Simulation summary

the GeSiO₄ (110) surface in C222₁ (5.1 Å film) was studied in RPBE, where its calculated bandgap energy equals 4.40 eV.
Within DFT-r2SCAN, Ga₆Na₃K in I4mm (remark: doubtful: so small a gap may close between the k-points) is found to have a calculated bandgap energy of 0.02 eV.
The (11-20) surface of SiGe in R-3m (7.9 Å film, hydrogen-capped) was studied in DFT (LDA), where its calculated bandgap energy equals 1.11 eV. In experiments on Si0.5Ge0.5 (alloy, amorphous), the optical gap is 1.43 eV (film, hydrogenated a-Si,Ge:H, about 50 at.% Ge, magnetron sputtered, Tauc plot).
cristobalite-type GeO₂ in P4₁2₁2 was studied in HSE06@PBE, where its calculated bandgap energy equals 4.91 eV. As measured, GeO2 (rutile, P42/mnm) has an optical gap of 5.35 eV (direct-allowed transition).
HfTiCrN₃ in Imm2 was studied in HSE03, where its calculated bandgap energy equals 0.00 eV.
KCsBr₂ in P3̄m1 was studied in HSE06@PBE, where its calculated bandgap energy equals 5.51 eV.
Zn₄CdS₅ in R3m was studied in DFT-PBEsol, where its calculated bandgap energy equals 1.54 eV. Measurements on Zn4CdS5 (alloy, F-43m) find a band gap of 3.25 eV (film, 190 nm, optical absorption).
ZnSe in I-4m2 was studied in DFT-PBE, where its calculated bandgap energy equals 1.14 eV. Experiment gives ZnSe (phase not stated) a band gap of 2.7 eV (300 K, direct; zincblende and wurtzite not distinguished).
Within PBE+D3, the rock-salt NaCl (110) surface in Fm3̄m (7.9 Å film) is found to have a calculated bandgap energy of 4.30 eV. As measured, bulk NaCl (rock salt (B1), Fm-3m) has a band gap of 8.44 eV.
the InAgSe₂ (100) surface in P4/nmm (7.8 Å film) was studied in DFT-PBEsol (remark: doubtful: the gap is so narrow that the bands may be crossed or inverted), where its calculated bandgap energy equals 0.07 eV. Measurements on bulk InAgSe2 (chalcopyrite, I-42d) find a band gap of 1.24 eV (direct).
SiGe₂N₄ in P2₁/m was studied in mBJ, where its calculated bandgap energy equals 4.31 eV.
NbBi₂LiO₆ in Pm was studied in HSEsol, where its calculated bandgap energy equals 3.49 eV.
Within DFT-PBEsol, a two-dimensional (2D) nanosheet of Ga₂Al₂Te₂SeS is found to have a calculated bandgap energy of 1.10 eV.
Within HSE06@PBE, luzonite-type Ga₃InP₄ is found to have a calculated bandgap energy of 2.02 eV.
the PbIn (112̄0) surface in R3̄m (7.0 Å film) was studied in DFT-PBE, where its calculated bandgap energy equals 0.00 eV. When bulk PbIn (phase not stated) is measured, the band gap is 0 eV (a metal, no gap).
Within DFT-HSE06, the Si₂GeSn (112̄0) surface in P3m1 (6.2 Å film, hydrogen-capped) is found to have a calculated bandgap energy of 2.67 eV.